{"compound": "AlAg3", "space_group": "Pmmn, No. 59", "method": "MACE-MPA-0 (machine-learned potential)", "volume [Å³/atom]": 17.1}
{"compound": "AsSbSeTe2", "space_group": "C2/m", "method": "PBE+D3(BJ)", "volume [Å³/atom]": 27.8}
{"compound": "Pt2CoNi", "space_group": "Cmmm, No. 65", "system": "+2% biaxial strain in the (010) plane", "method": "EAM (force field)", "volume [Å³/atom]": 12.8}
{"compound": "pyrophanite (manganese(II) titanate)", "method": "DFT-PBEsol", "volume [Å³/atom]": 10.6, "measured": "volume 10.89 Å³/atom (diffraction)"}